First-principles data

Rb2Tb2NpS6 in C2/m / r2SCAN+rVV10 / volume: 29.4 Å³/atom
Ta2MoO6 in P42/mnm / r2SCAN+U / volume: 11.9 Å³/atom
Pu(SO4)(TeO3) in P21/c / r2SCAN+rVV10 / volume: 13.0 Å³/atom [measured: volume = 13.15 Å³/atom (100 K, diffraction)]
BaPt2SbAs in P21/m / r2SCAN meta-GGA / volume: 22.8 Å³/atom
Ba4GaBi in C2/c / r2SCAN meta-GGA / volume: 46.6 Å³/atom
Y2Ag2Sn3 in Cmcm / r2SCAN meta-GGA / volume: 24.2 Å³/atom
MnFe14Si in Cmmm / r2SCAN meta-GGA / volume: 11.7 Å³/atom
TbTl3 in Pm-3m / r2SCAN meta-GGA / volume: 26.4 Å³/atom [measured: volume = 25.61 Å³/atom (diffraction)]
ZrPdAgAl in F-43m / r2SCAN meta-GGA / volume: 17.2 Å³/atom
C12H13NO5 in P21 / r2SCAN+rVV10 / volume: 8.8 Å³/atom
C14H12Br4Hg2N4 in P-1 / r2SCAN+rVV10 / volume: 13.0 Å³/atom
K2AsHF6 in P1 / r2SCAN meta-GGA / volume: 17.2 Å³/atom
Y3Co4Si4 in I-43m / r2SCAN meta-GGA / volume: 16.2 Å³/atom
La3Ru2 in R-3c / r2SCAN meta-GGA / volume: 28.6 Å³/atom
BaAgTaS4 in P21/m / r2SCAN+rVV10 / volume: 25.6 Å³/atom
Nb2MoMn in Fm-3m / r2SCAN meta-GGA / volume: 15.7 Å³/atom
SrAcNiO4 in I4mm / r2SCAN+U / volume: 13.6 Å³/atom
ZrSe2Cl12 in Fdd2 / r2SCAN+rVV10 / volume: 26.4 Å³/atom [measured: volume = 27.26 Å³/atom (diffraction)]
LaNi2Sn2 in P21/m / r2SCAN meta-GGA / volume: 20.3 Å³/atom
Ni5(TeO3)4Br2 in C2/c / r2SCAN+U+rVV10 / volume: 15.2 Å³/atom [measured: volume = 15.45 Å³/atom (diffraction)]
Ag2TeSeS2 in Cmc21 / r2SCAN+rVV10 / volume: 25.9 Å³/atom
fcc barium metal / r2SCAN meta-GGA / volume: 67.1 Å³/atom [measured: Ba (Im-3m): volume = 63.44 Å³/atom (300 K, diffraction)]
La2ZnBi4 in P-4m2 / r2SCAN+rVV10 / volume: 30.4 Å³/atom
D022 VPt3 in I4/mmm / r2SCAN meta-GGA / volume: 14.7 Å³/atom [measured: volume = 14.36 Å³/atom (diffraction)]